{"formula": "Ga6AlP3As4", "sg": "R3m", "case": "-3% uniaxial strain along [11-20]", "xc": "AM05", "hole mass (harmonic mean over directions) [m_e]": 0.178}
{"formula": "rock-salt RbBr", "case": "at 1 GPa", "xc": "LDA", "calculated smallest direct gap [eV]": 4.455, "lab value": "RbBr (Fm-3m) at ambient pressure: optical gap = 6.6 eV (lowest absorption peak)"}
{"formula": "hexagonal WS2", "xc": "optB86b-vdW", "calculated smallest direct gap [eV]": 1.810, "lab value": "smallest direct gap = 1.97 eV (spectroscopic ellipsometry)"}
{"formula": "SiWO5", "sg": "I4mm", "case": "at 6 GPa", "xc": "PBE", "remark": "doubtful", "electron effective mass [electron masses]": 1.08}